Simulation summary

AlNTi$_3$ (space group Pm$\bar{3}$m), ε_[110] = -1.5%, uniaxial / MACE-MPA-0+D3(BJ) (machine-learned potential) / min. optical phonon freq. at Γ (imag. as negative): 206.7 cm-1
Ba$_2$O$_6$TiZr (space group P4/mmm) / PBE0 / theoretical energy gap: 4.5 eV; vs experiment: Ba2O6TiZr (alloy, Pm-3m): band gap 3.3 eV (diffuse reflectance)
As$_2$CdSi (space group I$\bar{4}$2d), lattice fixed to that of ZnSiAs$_2$ / HSE06@PBE / theoretical minimum direct band gap: 1.877 eV; vs experiment: unstrained As2CdSi (chalcopyrite, I-42d): band gap 1.55 eV
CoFeIrPd (space group Pmmm) / revPBE / net magnetic moment μ: 1.3 Bohr magnetons per atom
Mn3CuAu2Sn2 (space group Amm2), -1% uniaxial strain along [100] / DFT-PBE / V/N: 17 Å³ per atom
CSi (space group P6$_3$mc), +1.6% biaxial strain parallel to (0001) / PET-OMAD-S (machine-learned potential) / V/N: 11 Å³ per atom; vs experiment: unstrained CSi (R3m): volume 10.35 Å³/atom (diffraction)
TiVO4 (space group I-4m2), +2.4% biaxial strain in the (110) plane / DFT-PBE / D(E) averaged from about 0.2 eV below to about 0.2 eV above E$_F$: 0.524 states/eV per atom / spin polarisation near the Fermi level: 96.77 % / maximum atom-resolved spin moment: 0.972 Bohr magnetons
InTe (space group P$\bar{6}$m2) / GW (G0W0@PBE) / theoretical energy gap: 0.7 eV; vs experiment: InTe (I4/mcm): band gap 0.22 eV (polycrystal, optical absorption)
BaSrMn2O6 (space group P-6m2) / DFT-PBE / maximum atom-resolved spin moment: 2.639 Bohr magnetons
AlGaInO$_6$Sc (space group Cm), +3% strain along [010], no Poisson relaxation / PET-OMat-S (machine-learned potential) / energy relative to the unstrained structure: 8.768 meV per atom / tension-positive uniaxial stress: 7.709 GPa
ordered Ga$_{0.5}$Al$_{0.5}$Sb (space group P3m1) / DFT-r2SCAN / G$_H$: 33.06 GPa / VRH-averaged elastic modulus E: 82.48 GPa / C11: 103.1 GPa / C12: 34.92 GPa / C13: 23.25 GPa
La2FeAlO6 (space group P4/mmm) / MACE-MPA-0 (machine-learned potential) / V/N: 12 Å³ per atom